Calculated properties

FeSi [Pm-3m] by HSE03 => calculated band gap 0.00 eV [observed: FeSi (P213): band gap 0.06 eV (electrical transport)]
rhombohedral CrRbS$_{2}$ [R3m], +2% biaxial strain in the (10-10) plane by SevenNet-l3i5 (machine-learned potential) (remark: without LO-TO splitting) => top zone-centre optical mode 287 cm-1
Sc2RhPd [P4/mmm] by DFT (PBEsol) => θ$_{D}$ from the mean sound velocity 315.4 K
monoclinic LaNi$_{2}$Y [Pm] by LAK (remark: doubtful: it includes the strain energy of another functional's geometry) => ΔE$_{mix}$ vs. Cmcm LaNi and Cmcm YNi 16.05 meV per atom
rhombohedral carbon bisulfide [R-3c] by B3LYP => calculated band gap 4.20 eV
Ca2CdI6 [P-31m] by DFT (LDA) => C33 21.98 GPa, C44 5.69 GPa, Poisson's ratio ν$_{H}$ in the Hill approximation 0.285
monoclinic C$_{6}$Hf$_{4}$NbTa [C2/m] by DFT (PBEsol) => formation energy per atom -0.91 eV/atom
orthorhombic ordered Hf$_{0.5}$Zr$_{1.5}$N [Amm2] by DFT (r2SCAN) => cell volume per atom 15.9 Å³ per atom